First-principles data

Within PBEsol, post-perovskite sodium magnesium trifluoride (remark: without LO-TO splitting) is found to have a top optical phonon of 490 cm⁻¹.

Within PBE, C5Ti4W (No. 166) is found to have a volume of 10 Å³ per atom.

IrO2 (Pa-3) (+2% biaxial strain in the (111) plane, other dimensions held) was studied in PBEsol, where its mean distance to the nearest neighbour equals 2.008 Å, its shortest distance from Ir to its first shell of neighbours equals 2.002 Å and its longest distance from Ir to its first shell of neighbours equals 2.028 Å.

WRu3O8 (P2/m) (+3% biaxial strain in the (001) plane) was studied in PET-MAD-S 1.6 (machine-learned potential), where its energy relative to the unstrained cell equals 12.38 meV/atom and its mean in-plane stress, positive in tension equals 6.507 GPa.

RuTi (No. 187) was studied in SCAN, where its density of states within about 0.2 eV of the Fermi level equals 0.883 states/eV per atom and its mean Fermi velocity equals 4.118 10⁵ m/s.

Within PBE+D3(BJ), AlBN2 (No. 187) (1.5 GPa) is found to have a change in volume of -5.000 %.

A sheet of SnS (+3.2% uniaxial strain along a shortest lattice vector) was studied in LDA (remark: without LO-TO splitting), where its top optical phonon equals 301 cm⁻¹.

Within PBEsol, ordered NaCl0.8Br0.2 (No. 166) ((0001)-plane biaxial strain: -2.25%, cell clamped out of plane) (remark: without LO-TO splitting) is found to have a top optical phonon of 258 cm⁻¹.

LiGaSiO4 (C2/m) (at 12 GPa) was studied in PBEsol, where its lattice constant a equals 9.646 Å, its lattice constant b equals 5.462 Å, its lattice constant c equals 4.665 Å, its density equals 4.561 g/cm³, its mean distance to the nearest neighbour equals 1.714 Å and its shortest distance from O to its first shell of neighbours equals 1.598 Å.

GeNiPt3Si3 (No. 6) (ε_[001] = +2%, uniaxial) was studied in r2SCAN, where its volume equals 15 Å³ per atom.

Within r2SCAN+rVV10, titanium disulphide (No. 164) ((0001)-plane biaxial strain: +2.4%) is found to have a volume of 20 Å³ per atom. As measured, unstrained TiS2 (P-3m1) has a volume of 18.96 Å³/atom (diffraction).

lead zirconate titanate 50/50 (No. 107) ((001)-plane biaxial strain: -1.6%) was studied in PBEsol, where its volume equals 13 Å³ per atom.

AsMnV (No. 129) ((100)-plane biaxial strain: +0.75%) was studied in PET-OMat-S (machine-learned potential), where its energy relative to the unstrained cell equals 0.751 meV/atom and its mean in-plane stress, positive in tension equals 1.060 GPa.

Within PW91, B1 potassium fluoride is found to have a volume of 20 Å³ per atom. When it is measured, the volume is 19.11 Å³/atom (diffraction).

anhydrite (anhydrous calcium sulfate) ((100)-plane biaxial strain: +1%) was studied in PBEsol, where its mean electron mass equals 0.52 electron masses.

Mg2HgSTe2 (P3m1) was studied in RPBE, where its energy of formation equals -0.7 eV per atom.

Fe2Mn (No. 164) ((10-10)-plane biaxial strain: -1.5%) was studied in PBE, where its lattice constant c equals 2.394 Å, its density equals 8.313 g/cm³, its mean distance to the nearest neighbour equals 2.394 Å, its shortest distance from Mn to its first shell of neighbours equals 2.394 Å, its longest distance from Mn to its first shell of neighbours equals 2.470 Å and its strain normal to the (10-10) plane equals 1.238 %.

Within LDA, ordered Sn0.5Si0.5C (No. 115) ((100)-plane biaxial strain: +1%) is found to have an energy relative to the unstrained cell of 3.269 meV/atom and a mean in-plane stress, positive in tension of 4.219 GPa.

titanium orthosilicate (No. 164) (6 GPa) was studied in PBE, where its hole mass (harmonic mean over directions) equals 1.122 m_e.

Within PBEsol, HfGe (F-43m) (remark: doubtful: the gap is so narrow that the bands may be crossed or inverted) is found to have a calculated band gap of 0.1 eV. Measurements on HfGe (Pnma) find a band gap of 0 eV (metallic, no gap).

Within PET-MAD-S 1.6 (machine-learned potential), TiAlN2 (I-42d) is found to have a volume of 11 Å³ per atom.

STe2Zn3 (No. 21) ((001)-plane biaxial strain: +2.4%) was studied in PBEsol, where its calculated smallest direct gap equals 0.971 eV.

Within PBEsol, zincblende lead monotelluride (No. 216) (remark: doubtful: it includes the strain energy of another functional's geometry) is found to have an energy of formation of -0.1 eV per atom. Experimentally, PbTe (Fm-3m) has a formation enthalpy of -70.7 kJ/mol (298 K).

Within optB88-vdW, 3R-moly disulfide (No. 160) (2 GPa) (remark: without LO-TO splitting) is found to have a top optical phonon of 452 cm⁻¹. In experiments on MoS2 (P63/mmc) at ambient pressure, the highest zone-centre phonon is 470 cm⁻¹ (300 K, infrared reflectivity).

Ba2O9SrTi3 (No. 25) (ε_[010] = -1%, uniaxial) was studied in MACE-MPA-0 (machine-learned potential), where its energy relative to the unstrained cell equals 0.796 meV/atom and its uniaxial stress, positive in tension equals -1.952 GPa.

Within PBE, O6PbSrTi2 (No. 99) is found to have a lowest optical phonon at the zone centre (negative if imaginary) of 68.68 cm⁻¹, a mean electronic relative permittivity of 6.221, a long-wavelength refractive index (mean over directions) of 2.494 and a birefringence (extraordinary less ordinary index) of -0.164. When Pb0.5Sr0.5TiO3 (alloy) is measured, the refractive index is 2.27 (film, at 532 nm).

Within PW91, Ag3AuCu2Sn2 (No. 6) ((010)-plane biaxial strain: -1.5%) (remark: doubtful) is found to have an energy relative to the unstrained cell of 2.243 meV/atom.

Within PBEsol, Co8NbTa2Ti (No. 160) (ε_[0001] = -1.6%, uniaxial) is found to have a volume of 12 Å³ per atom.

KLaO6Sn2 (No. 123) ((001)-plane biaxial strain: +0.8%) was studied in r2SCAN, where its calculated smallest direct gap equals 2.717 eV.

Within PBE, TaTi (No. 221) (remark: doubtful: it includes the strain energy of another functional's geometry) is found to have an energy relative to the P3m1 structure of -34.01 meV/atom.

Within PBE, δ-titanium(II) hydride (9 GPa) is found to have a lowest optical phonon at the zone centre (negative if imaginary) of 1198 cm⁻¹.

A sheet of Sb2STe2 (-2.4% biaxial strain in its plane) was studied in PBE0@PBE, where its calculated band gap equals 2.1 eV.